{"compound": "chalcopyrite CuGaSe2", "space_group": "I-42d", "system": "at 1 GPa", "method": "HSE06", "computed direct gap Eg,dir [eV]": 1.215, "experiment": "CuGaSe2 (I-42d) at ambient pressure: band gap 1.68 eV (bulk)"}
{"compound": "AlInN2", "space_group": "#156", "system": "+3% strain applied along the [0001] axis", "method": "PBEsol", "volume per atom [Å³ per atom]": 13}
{"compound": "tetragonal TiBaO3", "space_group": "#99", "method": "rigid-ion Morse (force field)", "energy per atom referenced to the Pm-3m structure [meV atom⁻¹]": 0.00}
{"compound": "B2 TiRu", "space_group": "Pm-3m", "system": "+1.6% biaxial strain in the (110) plane", "method": "r2SCAN", "volume per atom [Å³ per atom]": 15, "experiment": "unstrained TiRu (Pm-3m): volume 14.47 Å³/atom (diffraction)"}
{"compound": "MgCdGa4O8", "space_group": "F-43m", "method": "PBEsol", "remark": "without LO-TO splitting", "highest phonon wavenumber at q = 0 (without LO–TO splitting) [cm-1]": 731}
{"compound": "RuBiO3", "space_group": "#161", "system": "-2.4% (0001) biaxial strain", "method": "vdW-DF-cx", "computed energy band gap [eV]": 0.0}
{"compound": "cubic SnCsBr3", "space_group": "#221", "system": "biaxially strained by +2.4% in the (001) plane, cell otherwise fixed", "method": "PBEsol", "remark": "doubtful", "E(ε) − E(0) [meV atom⁻¹]": 7.391}
{"compound": "Rh3O4", "space_group": "#227", "method": "PBEsol", "density [g cm⁻³]": 7.772, "mean nearest-neighbor separation [Å]": 2.040, "lattice parameter a [Å]": 8.605, "mean distance between the Rh site and its first-shell neighbors [Å]": 2.045}